Simulation summary

PtNiGeSi (Pm), Zn substituting for Pt (next to 2 Ge, 2 Ni, 2 Pt and 4 Si), 1 in 8 | SevenNet-0 (machine-learned potential) | substitution energy 1.41 eV
BiSb3Te6 (Cm) | DFT (LDA) (remark: doubtful: it includes the strain energy of another functional's geometry) | energy of formation -0.14 eV per atom
AlGa2InO6 (Cm) | DFT-PBE | mean distance from Ga to its 4 nearest neighbours 1.877 Å | mean distance from In to its 4 nearest neighbours 2.147 Å
BiO4P (Cmcm) | DFT-PBEsol | volume 13.3 Å³ per atom [measured: BiO4P (P21/m): volume 13.44 Å³/atom (diffraction)]